{"formula": "rocksalt scandium(III) nitride", "sg": "Fm3̄m", "xc": "HSE06", "ΔEf [eV per atom]": -2.1, "measured": "formation enthalpy = -75 kcal/mol (298 K)"}
{"formula": "wurtzite cadmium(II) selenide", "xc": "PET-OMATPES (a learned potential that was trained on r2SCAN), at its own relaxed structure and not DFT's", "ΔEf [eV per atom]": -0.8, "measured": "formation enthalpy = -147.1 kJ/mol (α, 298.15 K, third-law evaluation, Knudsen effusion vapour pressure)"}
{"formula": "SnGeS₃", "sg": "P2₁/c", "xc": "OFR2", "ΔEf [eV per atom]": -0.4}
{"formula": "L12 Rh₃Ti", "xc": "optB88-vdW", "ΔEf [eV per atom]": -0.6}
{"formula": "orpiment (As2S3)", "sg": "P21/c", "xc": "PBE", "remark": "it relaxed far from the starting structure", "ΔEf [eV per atom]": -0.1, "measured": "formation enthalpy = -85.8 kJ/mol (α, orpiment, 298.15 K)"}
{"formula": "Pd3Si", "sg": "Pnma", "xc": "PET-OMat (a learned potential that was trained on PBE), at its own relaxed structure and not DFT's", "ΔEf [eV per atom]": -0.6, "measured": "formation enthalpy = -253 kJ/mol (298 K)"}
{"formula": "CaCu5-type LaNi5", "sg": "P6/mmm", "xc": "rev-vdW-DF2", "ΔEf [eV per atom]": -0.3, "measured": "formation enthalpy = -159 kJ/mol (298 K, aluminium solution calorimetry)"}
{"formula": "barium manganese arsenide", "sg": "I4/mmm", "xc": "r²SCAN", "ΔEf [eV per atom]": -1.0}
{"formula": "rutile-type iron difluoride", "xc": "r2SCANh", "ΔEf [eV per atom]": -2.6, "measured": "formation enthalpy = -711.3 kJ/mol (298 K)"}
{"formula": "C11b tungsten silicide", "xc": "RPBE", "ΔEf [eV per atom]": -0.3, "measured": "formation enthalpy = -22.168 kcal/mol (298 K)"}
{"formula": "Bi2Hg3S2Cl8", "sg": "C2/m", "xc": "vdW-DF3-opt2", "ΔEf [eV per atom]": -0.9}
{"formula": "lanthanum tetraboride", "sg": "P4/mbm", "xc": "PBE+D3", "ΔEf [eV per atom]": -0.6}
{"formula": "NiLuSi₃", "sg": "Cmmm", "xc": "LDA", "ΔEf [eV per atom]": -0.8}
{"formula": "CuBaB₂O₅", "sg": "C2", "xc": "r²SCAN", "ΔEf [eV per atom]": -2.4}
{"formula": "Ruddlesden-Popper Zr₂Ba₃S₇", "sg": "P4₂/mnm", "xc": "r2SCANh", "ΔEf [eV per atom]": -2.2}
{"formula": "A15 AuZr₃", "sg": "Pm3̄n", "xc": "BLYP", "ΔEf [eV per atom]": -0.4}
{"formula": "L12 Pt₃Cr", "xc": "MS2", "ΔEf [eV per atom]": -0.3}
{"formula": "MoSi2-type CuHf₂", "xc": "AM05", "ΔEf [eV per atom]": -0.2}
{"formula": "Fe₂Ge₃", "sg": "P4̄c2", "xc": "r2SCANh", "ΔEf [eV per atom]": 0.2}
{"formula": "AgVO₈I₂", "sg": "Pccn", "xc": "HSE06+D3", "ΔEf [eV per atom]": -0.8}
{"formula": "YAG (Y3Al5O12)", "sg": "Ia-3d", "xc": "PBEsol", "ΔEf [eV per atom]": -3.4, "measured": "formation enthalpy = -7177 kJ/mol (298 K, calorimetry)"}
{"formula": "ZrI3", "sg": "Pmmn", "xc": "BLYP", "remark": "it relaxed far from the starting structure", "ΔEf [eV per atom]": -1.0, "measured": "ZrI3 (phase not stated): formation enthalpy = -397.48 kJ/mol (298 K)"}
{"formula": "Ca₁₀Ge₁₆B₆O₅₁", "sg": "Pba2", "xc": "RPBE", "ΔEf [eV per atom]": -2.0}
{"formula": "AlTa₂C MAX phase", "xc": "HSE06, corrected for spin-orbit coupling", "ΔEf [eV per atom]": -0.7}
{"formula": "HgSO4", "sg": "Pmn21", "xc": "MACE-MPA-0 (a learned potential that was trained on PBE), at its own relaxed structure and not DFT's", "ΔEf [eV per atom]": -0.9, "measured": "formation enthalpy = -707.4 kJ/mol, or -1.222 eV/atom (powder, standard thermochemical table)"}
{"formula": "ZnTmCsTe₃", "sg": "Cmcm", "xc": "SCAN", "ΔEf [eV per atom]": -1.2}
{"formula": "α-Zn₂BaAs₂", "xc": "BLYP", "ΔEf [eV per atom]": -0.7}
{"formula": "CsSbS₂", "sg": "P2₁/c", "xc": "r2SCAN+D3", "ΔEf [eV per atom]": -0.9}
{"formula": "CoP3", "sg": "Im-3", "xc": "rev-vdW-DF2", "ΔEf [eV per atom]": -0.5, "measured": "formation enthalpy = -204.7 kJ/mol, or -0.5304 eV/atom (298 K, relative to white phosphorus)"}
{"formula": "Mn₃B₄", "sg": "Immm", "case": "on the r2SCAN structure", "xc": "RPA", "remark": "from α-Mn", "ΔEf [eV per atom]": -0.3, "measured": "formation enthalpy = -236.4 kJ/mol (orthorhombic, 298 K)"}
{"formula": "strontium lithium aluminum nitride", "sg": "P1̄", "xc": "r²SCAN", "ΔEf [eV per atom]": -1.4}
{"formula": "rock-salt TaC", "sg": "Fm-3m", "xc": "r²SCAN", "ΔEf [eV per atom]": -0.7, "measured": "formation enthalpy = -35 kcal/mol (298 K)"}